Computed values

| Compound | Symmetry | Case | Functional | Remark | Result | measured |
|---|---|---|---|---|---|---|
| rhombohedral Ag1 Bi1 P2 Se6 | R-3 | - | PBE | - | calculated E_g^dir 1.45 eV | smallest direct gap 1.67 eV (at 20 K, by thermoreflectance, on a thin flake) |
| cubic lutetium dihydride | - | - | PBE+D3 | - | longitudinal acoustic velocity (v_L) 4.32 km s⁻¹; transverse acoustic velocity 2.54 km s⁻¹; Debye temperature T_D 383 K | Debye temperature 361 K |
| BaMn2P2 | I4/mmm | - | AM05 | - | formation energy per atom -0.81 eV per atom | - |
| monoclinic calcium pyrotantalate | C2 | - | revPBE | of the electrons alone, at long wavelengths | optical index n 2.14; Δn 0.0196 | - |
| trigonal magnesium antimonide | P-3m1 | - | r²SCAN | - | lattice parameter a 4.567 Å; c lattice constant 7.245 Å | a = 4.582, c = 7.244 Å (hexagonal) |
| orthorhombic thulium orthoferrite | Pnma | at the r2SCAN+D4 geometry | HSE06 | on the structure from r²SCAN+D4, of the electrons alone, at long wavelengths | optical index n 2.22; Δn 0.0599 | - |
| monoclinic Bi1 Cs1 Ge1 S4 | P2₁/c | - | optB86b-vdW | - | lattice parameter a 6.552 Å; lattice constant b 6.833 Å; c lattice constant 18.961 Å; interaxial angle β 111.59 degrees | - |
| B1 barium monoxide | - | - | r2SCAN0 | - | C33 137 GPa; C44 36.1 GPa; C66 36.1 GPa | C44 34 GPa (NaCl structure) |
| tetragonal platinum monosulfide | - | with r2SCAN cell and atomic positions | diffusion Monte Carlo | - | E_coh 4.65 eV per atom | cohesive energy 921 kJ/mol, or 4.77 eV per atom (heats of formation) |
| monoclinic Cs1 La1 O12 P4 | P2₁ | - | revPBE | - | formation energy per atom -2.33 eV per atom | - |
| C15 ZrFe₂ | - | - | revPBE | - | lattice parameter a 7.081 Å | a = 7.05 Å (C15) |
| cubic strontium nitrate | Pa-3 | - | B3LYP | of the electrons alone, at long wavelengths | optical index n 1.53; Δn 0.000 | refractive index 1.586 (single crystal, at 589 nm) |
| rhombohedral Co3 Lu1 | R-3m | - | PBE | - | volume 14.1 Å^3/atom | - |
| rock-salt ZrN | Fm-3m | - | r2SCANh | - | lattice parameter a 4.576 Å | a = 4.577 Å (fcc) |
| hübnerite (manganese(II) tungstate) | - | - | HSE06 | the highest of several in any direction | ω_LO(q → 0) 912 cm⁻¹ | - |
| tetragonal Ga4 Ge1 Pb4 S12 | P-42₁c | with r2SCAN cell and atomic positions | HISS | - | calculated band gap 3.43 eV | band gap 2.28 eV (optical absorption edge) |
| monoclinic GeP | C2/m | - | revTPSS | - | volume 22.0 Å^3/atom | volume 20.75 Å³/atom (90 K, diffraction) |
| zinc-blende aluminum arsenide | F-43m | - | LAK | - | long-wavelength transverse optical (TO) phonon frequency 362 cm⁻¹ | zone-centre TO phonon 361 cm⁻¹ |
| orthorhombic Ga2 Ge1 S6 Sn1 | Fdd2 | - | HSE06, corrected for spin-orbit coupling | - | calculated E_g^dir 2.08 eV | - |
| monoclinic KLuW | - | - | BEEF-vdW | - | lattice parameter a 10.882 Å; lattice constant b 10.354 Å; c lattice constant 7.684 Å; interaxial angle β 131.25 degrees | a = 10.576, b = 10.214, c = 7.487 Å (single crystal, single-crystal X-ray diffraction, on the paper's own axes) |
| zinc-blende cuprous bromide | - | - | B3LYP | - | long-wavelength transverse optical (TO) phonon frequency 107 cm⁻¹ | zone-centre TO phonon 133 cm⁻¹ (zincblende, single crystal, Raman scattering) |
| double perovskite Ca₂InNbO₆ | - | - | HSEsol | - | formation energy per atom -2.80 eV per atom | - |
| orthorhombic silver(I) tungstate | Pnn2 | - | PBE+U | - | formation energy per atom -1.34 eV per atom | Ag2WO4 (phase not stated): formation enthalpy -221.2 kcal/mol, or -1.37 eV/atom (298 K) |
| NaCl-type rubidium bromide | - | - | revPBE+D3 | - | C33 31.1 GPa; C44 3.1 GPa; C66 3.1 GPa | C44 3.84 GPa (NaCl type, single crystal, 298 K) |
| D03 trimanganese silicide | - | - | revPBE | - | spin moment per Mn atom 2.56 Bohr magnetons | ordered moment 1.72 μB (single crystal, for Mn, single-crystal neutron diffraction) |
| orthorhombic molybdenum tribromide | Pmmn | - | BLYP | it relaxed far from the starting structure | spin moment per Mo atom 1.65 Bohr magnetons | - |
| santarosaite (copper metaborate) | - | - | r2SCAN0 | - | calculated E_g^dir 5.39 eV | band gap 4.0 eV (tetragonal, single crystal, optical absorption) |
| orthorhombic Na2 S6 Sn2 Zn1 | Fdd2 | - | rev-vdW-DF2 | - | calculated E_g^dir 1.61 eV | band gap 2.71 eV (orthorhombic) |
| orthorhombic lanthanum scandate | - | - | r2SCAN+D4 | - | calculated E_g^dir 4.51 eV | band gap 6.0 eV (onset of optical conductivity) |
| orthorhombic As1 Na1 Se2 | Pbca | - | revPBE | - | volume 30.7 Å^3/atom | volume 26.13 Å³/atom (diffraction) |
| pyromorphite (lead chlorophosphate) | - | - | LDA | - | volume 14.3 Å^3/atom | volume 15.09 Å³/atom (diffraction) |
| Na2In2GeSe6 | Cc | - | vdW-DF3-opt2 | - | volume 28.6 Å^3/atom | volume 28.33 Å³/atom (293 K, diffraction) |